First-principles data

formula & symmetry & system & functional & remark & theoretical VBM–CBM gap [eV] & experiment \\
\hline
trigonal CdZnSSe (11-20) surface & P3m1 & film thickness 4.0 Å & HSE06@PBE & - & 3.54 & Cd0.5Zn0.5S0.5Se0.5 (wurtzite, P63mc): band gap = 2.45 eV (film, 300 K, optical transmission) \\
trigonal YbMg2Sb2 (0001) surface & P-3m1 & film thickness 7.4 Å & HSE03 & 4f levels left out & 1.87 & - \\
zinc-blende CdSe & F-43m & (110) surface, 12.9 Å film & PBE0@PBE & - & 2.65 & bulk CdSe (sphalerite, F-43m): band gap = 1.7 eV (300 K, direct) \\
trigonal TaNbAsP (11-20) surface & P3m1 & film thickness 10.1 Å & DFT (PBE) & - & 0.00 & - \\
CdHfO3 & R3c & - & r2SCANh & - & 3.96 & - \\
beta-quartz silica & - & - & HSE06@PBE & - & 7.53 & SiO2 (phase not stated): band gap = 9.0 eV (300 K) \\
trigonal ScGe2SbS5 & P3m1 & - & PBEsol0 & - & 1.56 & - \\
monoclinic CoPd2Ni5Si8 & Pm & - & r2SCAN meta-GGA & - & 0.00 & - \\
monoclinic GeSi3C (010) surface & Cm & film thickness 5.3 Å & DFT (PBE) & - & 0.00 & - \\
gamma-aluminum hydride (010) surface & - & film thickness 7.4 Å & DFT-LDA & - & 2.66 & bulk AlH3 (R-3c): optical gap = 3.72 eV (powder, UV-vis diffuse reflectance absorption edge) \\
triclinic SrCa3Pd4In2 & P1 & - & DFT-LDA & - & 0.00 & - \\
ZrS2 & P21/c & - & DFT (PBE) & - & 0.54 & ZrS2 (P-3m1): band gap = 1.82 eV \\
rhombohedral Cd2Hg2ZnTe5 (11-20) surface & R3m & film thickness 4.6 Å & DFT (PBE) & - & 1.63 & - \\
2H-AuAlO2 (11-20) surface & - & film thickness 4.4 Å & AM05 & - & 0.95 & - \\
Zn2ZrTiO6 & C2/m & - & PBE0+D3(BJ)-ATM & - & 4.60 & - \\
tetragonal ordered CdTe0.5Se0.5 & P-4m2 & - & rSCAN & - & 0.80 & - \\
ScAg & - & film, in (110) orientation,, slab thickness of about 10 Å & rev-vdW-DF2 & - & 0.00 & - \\
NaBi & P4/mmm & (110) surface, 4.9 Å film & optB88-vdW & - & 0.00 & bulk NaBi (L1_0, P4/mmm): band gap = 0 eV (a metal, no gap) \\
monoclinic thorium tritelluride (ThTe3) & P2_1/m & free-standing 2D crystal, 1L nanosheet & HSE06 hybrid DFT & - & 1.47 & - \\
monoclinic HfSnS4 & C2/m & free-standing 2D crystal, 2-layer stack & HSE06 hybrid DFT & doubtful: the k-points may have missed a band edge, or a crossing of bands & 1.09 & - \\
titanium monoselenide (TiSe) & - & film, in (001) orientation,, ~9 Å thick, outermost Se replaced by S & DFT-LDA & - & 0.00 & - \\
NaPb & P4/mmm & (110) surface, 4.8 Å film & DFT (PBE) & - & 0.00 & - \\
c-boron phosphide & - & - & HSE06 hybrid DFT & - & 1.98 & band gap = 2.1 eV (zincblende, 300 K) \\
cubic TaAl12 (001) surface & Im-3 & film thickness 7.7 Å & DFT (PBE) & - & 0.00 & - \\
monoclinic CuInSeS (010) surface & Cc & film thickness 11.9 Å & DFT (PBEsol) & - & 0.54 & bulk CuInSeS (alloy, I-42d): band gap = 1.2 eV \\
magnesium titanate (MgTiO3) & - & film, in (0001) orientation,, ~9 Å thick, outermost Mg replaced by Ge & HSE03 & - & 3.32 & - \\
Ti2HgSn & Pmmm & (110) surface, 7.3 Å film & DFT-LDA & - & 0.00 & - \\
α-Al2O3 & R-3c & (0001) surface, 6.6 Å film & HSE06@PBE & - & 6.59 & bulk Al2O3 (R-3c): band gap = 8.8 eV \\
β-NaFeO2-type magnesium silicon nitride (100) surface & - & film thickness 5.3 Å & PBE0@PBE & - & 4.30 & bulk MgSiN2 (Pna21): band gap = 5.6 eV (X-ray emission and absorption) \\
w-aluminum nitride & - & - & HSE06@PBE & - & 5.60 & band gap = 6.2 eV (wurtzite, 300 K, direct) \\
tetragonal InLiO (110) surface & P4/mmm & film thickness 8.6 Å & DFT (PBE) & - & 0.00 & - \\
monoclinic ordered GeS0.75Se1.25 (100) surface & C2 & film thickness 15.3 Å & PBE0@PBE & - & 2.99 & - \\